Simulation summary

[r²SCAN] FeCoIn intermetallic in I4mm: second-order elastic constant C12 = 113.9 GPa, second-order elastic constant C13 = 96.65 GPa, second-order elastic constant C33 = 160.4 GPa, second-order elastic constant C44 = 80.92 GPa, largest atomic spin magnetic moment = 2.956 μ_B, local orbital moment on the most magnetic species = 0.077 μ_B
[r²SCAN] ScIrNiGe2 in I-4m2 (remark: doubtful: it includes the strain energy of another functional's geometry): formation energy per atom = -0.61 eV atom⁻¹
[SevenNet-0 (machine-learned potential)] Pd2Ni12CuAg intermetallic in Cmmm: cell volume per atom = 11.9 Å³/atom
[GGA-PBEsol] Pu2O2Te in P-3m1 (remark: doubtful): near-Fermi-level density of states (DOS, window half-width ≈ 0.2 eV) = 1.839 states/eV per atom, spin polarization ratio near the Fermi energy = 99.86 %
[HSE] thallium copper zirconium selenide (Tl2Cu2ZrSe4) in C2/m, (001) biaxial strain, ε = +1%: calculated bandgap = 1.00 eV
[SevenNet-l3i5 (machine-learned potential)] Li4MnPd5 intermetallic in P4/mmm (remark: not the ground state): formation energy per atom = -0.44 eV atom⁻¹
[MACE-MPA-0 (machine-learned potential)] VRhCoNi in Pmmm: VRH shear modulus G = 136.9 GPa, Hill-averaged Young's modulus = 345.3 GPa, polycrystalline Poisson's ratio ν (Hill average) = 0.261, polycrystalline longitudinal sound velocity = 6.777 km/s, transverse acoustic velocity vT in polycrystalline form = 3.852 km/s, Debye temperature derived from elastic moduli = 553.5 K
[SevenNet-l3i5 (machine-learned potential)] ordered Ga0.4Al0.6N in C2/m: VRH shear modulus G = 134.0 GPa, Hill-averaged Young's modulus = 339.1 GPa, polycrystalline Poisson's ratio ν (Hill average) = 0.265, polycrystalline longitudinal sound velocity = 8.814 km/s, transverse acoustic velocity vT in polycrystalline form = 4.982 km/s, Debye temperature derived from elastic moduli = 795.1 K
[LDA] Fe4CoRh intermetallic in F-43m: near-Fermi-level density of states (DOS, window half-width ≈ 0.2 eV) = 1.444 states/eV per atom, spin polarization ratio near the Fermi energy = 4.52 %, largest atomic spin magnetic moment = 1.933 μ_B
[GGA-PBEsol] sodium bromide (NaBr) in P6_3/mmc, at p = 3 GPa: ρ_calc = 3.057 g cm⁻³, mean nearest-neighbor separation = 2.752 angstrom, average Na-site bond length (4 nearest neighbors) = 2.774 angstrom; vs measured: NaBr (Fm-3m) at ambient pressure: density 3.2 g/cm³ (single crystal, 293 K)
[HSE] Ba2OTe in P4/nmm, (001) biaxial strain, ε = -1%: length of lattice vector a = 5.008 angstrom, lattice parameter c = 10.08 angstrom, ρ_calc = 5.491 g cm⁻³, mean nearest-neighbor separation = 2.775 angstrom, shortest Ba–neighbor distance in the first coordination shell = 2.441 angstrom, longest Ba–neighbour distance in the first coordination sphere = 2.662 angstrom; vs measured: unstrained Ba2OTe (P4/nmm): a = 5.034, c = 9.944 Å (200 K, diffraction)
[HSE] corundum-type In2O3 in R-3c, -1.5% uniaxial strain along [1-100]: strain averaged over the two transverse directions = 0.550 %
[SevenNet-0 (machine-learned potential)] FePtPd3Ni3 intermetallic in Pmm2: bulk modulus = 192 GPa
[r²SCAN] CoSn2 in I4/mcm, -2.25% uniaxial strain along [001], other dimensions held: near-Fermi-level density of states (DOS, window half-width ≈ 0.2 eV) = 0.413 states/eV per atom, energy relative to the unstrained structure = 6.290 meV per atom, uniaxial stress (+ tensile, − compressive) = -5.199 GPa
[LDA] rosiaite-type NiSb2O6: net magnetic moment μ = 0.22 μB per atom
[LDA] lithium titanium lead oxide (LiTiPb2O6) in I4/m (remark: doubtful: it includes the strain energy of another functional's geometry): formation energy per atom = -1.79 eV atom⁻¹
[GGA-PBEsol] WRu2Ni3Al4 intermetallic in P4mm: calculated bandgap = 0.00 eV
[PET-OMat-S (machine-learned potential)] Ni2Ag2In5Bi in P3m1: formation energy per atom = 0.00 eV atom⁻¹
[GGA-PBEsol] CaCN2 in I-42d (remark: without LO-TO splitting): highest Γ-point phonon frequency = 2071 cm^-1; vs measured: CaCN2 (R-3m): highest zone-centre phonon 2031 cm⁻¹ (powder, IR absorption)
[rVV10] LiH4PCO3 in P2_1/c: average electron effective mass = 0.59 m0
[r²SCAN+rVV10] C10H10Br2N2Pd in C2/m: length of lattice vector a = 7.368 angstrom, b-axis lattice constant = 14.62 angstrom, lattice parameter c = 5.443 angstrom, ρ_calc = 2.408 g cm⁻³, mean nearest-neighbor separation = 1.252 angstrom, β (conventional cell) = 92.97 degrees
[EV93] Ga2S2Te in I4_1md, biaxially strained by -3% in the (110) plane, cell otherwise fixed (remark: doubtful): average electron effective mass = 0.44 m0
[GGA-PBEsol] UFe2Ge2 in I4/mmm, +2% uniaxial strain along [001] (remark: doubtful): near-Fermi-level density of states (DOS, window half-width ≈ 0.2 eV) = 1.409 states/eV per atom, largest atomic spin magnetic moment = 1.464 μ_B, energy relative to the unstrained structure = 3.721 meV per atom
[r²SCAN] tungsten vanadium oxide (W2VO6) in P4_2/mnm: transverse acoustic velocity vT in polycrystalline form = 3.807 km/s, Debye temperature derived from elastic moduli = 572.6 K
[r²SCAN+D3(BJ)] NbSn2SSe5 in P3m1, at p = 6 GPa: ΔV/V0 = -11.15 %
[r²SCAN] tantalum phosphide (TaP) in I4_1md, under uniaxial strain of -2% in the [001] direction: strain averaged over the two transverse directions = 0.511 %
[PET-OMAD-S (machine-learned potential)] hafnium indium phosphide (Hf2InP) in P6_3/mmc, (0001) biaxial strain, ε = -0.75%: cell volume per atom = 20.0 Å³/atom
[optPBE-vdW] Sc6In2CN in P4/mmm, under +1.5% shear between [110] and [001]: near-Fermi-level density of states (DOS, window half-width ≈ 0.2 eV) = 0.395 states/eV per atom
[HSE] AuPd2CuSn2 intermetallic in P3m1, under uniaxial strain of +1% in the [1-100] direction: near-Fermi-level density of states (DOS, window half-width ≈ 0.2 eV) = 0.254 states/eV per atom, energy relative to the unstrained structure = -0.038 meV per atom, uniaxial stress (+ tensile, − compressive) = 0.102 GPa
[HSEsol] Ag2SiTe3 in Imm2, under uniaxial strain of +0.75% in the [100] direction: calculated bandgap = 0.00 eV
[SevenNet-0 (machine-learned potential)] ytterbium ruthenium selenide (YbRuSe3) in Pnma (remark: doubtful: it relaxed to a cell whose proportions differ from the given one's by over 8%; without LO-TO splitting): highest Γ-point phonon frequency = 221 cm^-1
[SevenNet-l3i5 (machine-learned potential)] FeAsP in P2/m: lowest zone-centre optic mode frequency (negative when imaginary) = 124.8 cm^-1